According to DFT (PBEsol), LaGe in Pnma has a rigidity modulus of 40 GPa and a Young's modulus of 101 GPa.
According to hybrid DFT (HSE06), rhombohedral C2Cs2O6Sr in R-3m, No. 166 has a calculated min. direct gap of 5.79 eV, a calculated electronic band gap Eg with SOC included of 5.79 eV, a crystal density of 3.93 g/cm^3 and a ΔE vs. competing phases of 6 meV per atom.
At the r2SCAN+rVV10 level, orthorhombic Ba7O2Tl3 in Cmmm, No. 65 shows a heat of formation of -1.27 eV/atom.
According to hybrid DFT (HSE06), Sr3Nb4O12 in Im-3 (temperature: 300) has a Γ_4ph/Γ_total of heat-carrying modes (300 K, BTE, HSE06) of 13.7 %.
According to an independent-particle absorption spectrum (r2SCAN, shifted to HSE06's gap), tetragonal AlGaSb2 in P-4m2, No. 115 has a calculated energy of the absorption threshold above the fundamental gap of 0.22 eV, a birefringence at 589 nm of 0.026 and a refractive index at 589 nm of 4.31.
Experimentally, BaZn2As2 (Pnma) has a volume of 23.19 Å³/atom (diffraction). According to hybrid DFT (HSE06), alpha-BaZn2As2 in Pnma has an average volume per atom of 23.4 Å3/atom.
At the r2SCAN with the coupling to phonons level, rhombohedral C3NTi4 in R-3m, No. 166 shows a Sommerfeld constant from r2SCAN with any spin-orbit coupling correction included of 3.88 mJ/(mol K²).
At the G0W0 from r2SCAN level, tetragonal Ga4GeSb2Te in I-4, No. 82 (start: r²SCAN, carriers: holes) shows a G0W0 hole effective mass along the lightest direction of 0.27 m₀, a maximum directional hole effective mass (G₀W₀) of 0.37 m₀, an assured valence-band density of states effective mass in the G0W0 approximation of 0.27 m₀, a hole complexity factor (G0W0) of 0.9 and an assured hole complexity factor (G0W0) of 0.9.
According to r2SCANh, monoclinic BaO11Ti5 in P21/c, No. 14 has a calculated band gap of 4.04 eV.
At the Boltzmann equation in r2SCAN+rVV10 level, Cu2BeGeTe4 in I-42m (temperature: 300) shows a ⟨Γ/ω⟩ (phonon BTE, r2SCAN, 300 K) of 0.91 % and a r2SCAN BTE coherent share of κ_lat at 300 K of 0.52 %.
At the DFT (r2SCAN) level, the (110) surface plane of orthorhombic O6SrW2 in Pnma, No. 62 shows a work function φ of 3.66 eV.
At the r2SCAN+rVV10 level, the (112) surface of MgZnTe2 in P-4m2 shows a surface formation energy of 0.44 J/m².
According to r2SCAN+rVV10, rhombohedral H2HfS in R3m, No. 160 has a heat of formation of -1.03 eV/atom.
According to r2SCAN+rVV10, orthorhombic GdNiSi3 in Cmmm, No. 65 has a largest atom-resolved magnetic moment of 7.07 Bohr magnetons, a net magnetization of 0.00 T, a magnitude of the spin polarisation of the Fermi-level density of states of 0.00 % and an energy advantage of parallel spin alignment over the best alternative arrangement of -9 meV per magnetic atom.
According to DFT (r2SCAN), the (011) surface plane of orthorhombic In4IrSr in Pmma, No. 51 has a work function φ of 2.90 eV.
At the Meep, on r2SCAN level, ZrPdSb in Pnma (gap: HSE06) shows a two-pitch best-focus delta of the mask of 6.4 nm and a dense-line contrast of the mask of 95.3 %.
At the r2SCAN+rVV10 level, orthorhombic MgS3Zn2 in Imm2, No. 44 (temperature: 300) shows a c-axis lattice thermal conductivity at 300 K from the Boltzmann transport equation with r2SCAN of 17.37 W m⁻¹ K⁻¹.
According to DFT (r2SCAN), kesterite-type Ag2GeS4Zn has a maximum longitudinal piezoelectric stress coefficient of 0.33 C/m2, a maximum longitudinal piezoelectric coefficient d33 of 7.4 pC/N, a maximum piezoelectric voltage constant g33 of 86.2 mV m/N, a largest shear component of the piezoelectric tensor dij of 16.7 pC/N, a hydrostatic piezoelectric strain constant of 0.0 pC/N and a largest squared coupling factor of the longitudinal thickness mode of 1.3 %.
At the hybrid DFT (HSE06) level, Mg2VO3 in C2/m (temperature: 300) shows a Γ_4ph/Γ_total of heat-carrying modes (300 K, BTE, HSE06) of 5.4 %, a mean free path above which phonons carry half of the heat at 300 K (Boltzmann transport, HSE06) of 54.3 nm and a HSE06 isotope effect P = κ_pure/κ_nat − 1 on the lattice thermal conductivity at 300 K of 3.84 %.
According to DFT (r2SCAN), Sr4MgIn3 in R-3m has a current spin polarization P (majority minus minority) of 0.00 %, an ωp,min over all directions of 3.91 eV, a free-carrier plasma frequency along the direction where it is highest of 3.96 eV, a ρλ figure of merit of 22.2 10⁻¹⁶ Ω m², a ρλ figure of merit along the optimum axis of 21.2 10⁻¹⁶ Ω m² and a resistivity scaling figure of merit ρ0 × λ (worst axis) of 22.7 10⁻¹⁶ Ω m².
At the hybrid DFT (HSE06) level, orthorhombic SeTe2Zn3 in Imm2, No. 44 shows a calculated min. direct gap of 2.12 eV.
According to DFT (r2SCAN), the (001) surface plane of O2V(B) has a surface formation energy of 0.58 J/m².
At the DFT (r2SCAN) level, orthorhombic O4PbU in Pbcm, No. 57 shows a heat of formation of -2.67 eV/atom.
According to PBEsol with the coupling to phonons, PaAs in Fm-3m has an electronic heat capacity coefficient γel of 6.30 mJ/(mol K²).